DFT results

[r²SCAN] TiPtCuAu (I-4m2): ΔEf = -0.48 eV per atom
[rMS-RPBEl] HfTiWAl2Ga (P2/m), 2 + 2 superlattice: DOS near EF (about ±0.4 eV) = 0.633 states/eV per atom
[r²SCAN] CsKCAs2 (Cm), 3 + 3 superlattice: volume per atom = 36.5 Å^3/atom
[PBEsol] Au2Ga (I4/mmm): Debye temperature from elastic constants = 98.18 K
[PBEsol] La4Se3S3 (Pm), 1 + 1 superlattice: threshold energy for strong absorption (10 per micrometer) = 2.361 eV, reflectance R at λ = 589 nm = 29.61 %, index of refraction at 589 nm = 3.367, k at 589 nm = 0.250, index of refraction at 193 nm = 1.957, k at 193 nm = 2.182
[TM] Au4In4SnBi (P3m1), 1 + 1 superlattice (remark: doubtful: it includes the strain energy of another functional's geometry): ΔEf = 0.02 eV per atom
[revTPSS] HfMn2P2 (I4/mmm): DOS near EF (about ±0.4 eV) = 0.721 states/eV per atom
[OFR2] Cs2Cd2PBi (P4mm) (remark: doubtful: it includes the strain energy of another functional's geometry): ΔEf = -0.37 eV per atom
[mBJ] LaYAu2O4 (P-6m2), 2 + 2 superlattice: conduction-band effective mass = 0.69 m₀
[HSE06@PBE] Ag2BrI, sheet, two layers, turned 180°, I over Ag: calculated bandgap = 2.29 eV
[r²SCAN] Cd2SiGeN4 (I-4), 1 + 1 superlattice: hole eff. mass (directional harmonic avg.) = 1.097 m₀
[PET-OMat-S (machine-learned potential)] Zr2Fe7 (C2/m): ΔEf = -0.17 eV per atom
[PBEsol] FePtCo2Pd8 (Pm) (remark: doubtful): DOS near EF (about ±0.4 eV) = 1.116 states/eV per atom, largest local spin magnetic moment μ_spin = 3.206 Bohr magnetons
[PBEsol] Al2Ga2N2PAs (Amm2), 1 + 1 superlattice: reflectance R at λ = 589 nm = 26.15 %, index of refraction at 589 nm = 3.041, k at 589 nm = 0.379, k at 193 nm = 2.543
[r2SCAN+rVV10] 3R-NbS2 (R3m): volume per atom = 19.6 Å^3/atom
[r²SCAN] SiGeS4 (Pc), 2 + 2 superlattice: conduction-band effective mass = 1.01 m₀
[PBEsol] scheelite-type barium tungstate (I4_1/a) (remark: doubtful): conduction-band effective mass = 1.49 m₀
[r2SCAN+D3(BJ)] Ir2TeSeF2 (P3m1), 1 + 1 superlattice: conduction-band effective mass = 1.22 m₀
[r²SCAN] MnCoGe (Pnma): lattice constant a = 5.905 Å, unit-cell edge length b = 3.822 Å, c-axis length = 6.902 Å, density ρ = 7.952 g cm⁻³, mean nearest-neighbor separation = 2.402 Å, average distance between Mn and its 13 nearest neighbours = 2.758 Å [observed: a = 5.919, b = 3.813, c = 7.062 Å (1.2 K, neutron powder diffraction, on the paper's own axes)]
[vdW-DF-cx] Cu4InSb (F-43m): ΔEf = 0.07 eV per atom
[r²SCAN] Sc2Se3, sheet, two layers, parallel, Se over a deeper Se: electron affinity = 4.89 eV
[HSE06] Ba2CuAgSb2 (P-3m1), 2 + 2 superlattice: conduction-band effective mass = 0.29 m₀
[PET-MAD-S 1.6 (machine-learned potential)] PdPtIn3Ga (Cmme), 1 + 1 superlattice: volume per atom = 20.9 Å^3/atom
[PET-OMat-S (machine-learned potential)] Sr2Fe2BiAsN (Cm), 1 + 1 superlattice (remark: not the ground state): volume per atom = 21.0 Å^3/atom